r2SCAN meta-GGA run on delafossite AgScO2 (R-3m) finished: volume = 14 Å^3/atom
r²SCAN+rVV10 run on Ba3Ge2N2 (P2_1/m) finished: volume = 26 Å^3/atom [expt.: volume = 25.83 Å³/atom (diffraction)]
r²SCAN+U run on W12Y11SbO48 (Cm) finished: volume = 13 Å^3/atom
r2SCAN meta-GGA run on L11 CuNi finished: volume = 11 Å^3/atom
r2SCAN meta-GGA run on IrRhBi2Ra4O10 (C2) finished: volume = 17 Å^3/atom
r2SCAN meta-GGA run on SnGe3O8 (P-421m) finished: volume = 10 Å^3/atom
r²SCAN+rVV10 run on K2Ti4O9 (C2/m) finished: volume = 13 Å^3/atom
r²SCAN+rVV10 run on InScNa2S4 (P2/m) finished: volume = 20 Å^3/atom
r2SCAN meta-GGA run on Mo4K5SbO16 (P-1) finished: volume = 17 Å^3/atom
B3LYP run on PdCu27YSr13O28 (P1) finished: volume = 16 Å^3/atom
r²SCAN+rVV10 run on BeAuNi (P4mm) finished: volume = 12 Å^3/atom
r²SCAN+U run on NiCrO3(SeO4) (P21) finished: volume = 15 Å^3/atom